Computed values

With r2SCAN+D3(BJ), we obtain for HfSSe (Cm) a volume of 24 Å³ per atom. With GGA-PBE, we obtain for zinc-blende SiGe(110) (F-43m) (5.9 Å slab, dangling bonds saturated with H) an electron affinity of 3.2 eV. Experimentally, SiO2 (amorphous) has an ionisation energy of 9.4 eV. With HSE06@PBE, we obtain for the (0001) surface of α-quartz SiO2 (P3221) (7.3 Å film) an ionization potential of 9.9 eV. With PBE+D3(BJ), we obtain for a sheet of BiSbTe3 (R3m) (1 ML) a cleavage energy of 0.5 J/m². Measurements on PbTe (cubic, Fm-3m) find an electron affinity of 4.6 eV (298 K). With vdW-DF2, we obtain for the (110) surface of rock-salt PbTe (Fm-3m) (9.2 Å film) an electron affinity of 4.0 eV. With GGA-PBE, we obtain for the (001) surface of GaAlS3 (C2/m) (13.8 Å film) an electron affinity of 5.1 eV. With HSE06@PBE, we obtain for LiNbO3-type LiTaO3(11-20) (film thickness 10.4 Å) an electron affinity of 2.6 eV. Calculations on a sheet of MoSSe (Cm) (1 ML) with HSE06@PBE yield an ionization potential of 5.7 eV. With SevenNet-l3i5 (machine-learned potential), we obtain for SrCaPb2O6 (I-42m) a formation energy of -1.7 eV per atom. Calculations on ZrTi2N3 (P-3m1) with LDA yield a density of states within about 0.4 eV of the Fermi level of 0.372 states/eV per atom. With PBE+D4, we obtain for CsRbBrI (I4/mmm) a bulk modulus of 14 GPa. Calculations on Ag3Al (I4/mmm) with WC yield a density of states within about 0.2 eV of the Fermi level of 0.295 states/eV per atom and a mean Fermi velocity of 10.92 10⁵ m/s. As measured, InSe (layered, R3m) has an electron affinity of 4.45 eV (few layers). Calculations on the (001) surface of InSe (Pnnm) (8.3 Å film) with HSE06@PBE yield an electron affinity of 3.9 eV. With optB88-vdW, we obtain for As substituting for Se in MoTaS3Se (P3m1) (1 in 4) (remark: doubtful) a density of states within about 0.4 eV of the Fermi level of 0.502 states/eV per atom. Calculations on Hg2ZnS2Se(11-20) (P3m1) (film thickness 8.3 Å) with r²SCAN yield a surface energy of 0.2 J/m². Calculations on the (010) surface of BaScGeSi (Amm2) (6.4 Å film) with GGA-PBE yield a surface energy of 1.0 J/m².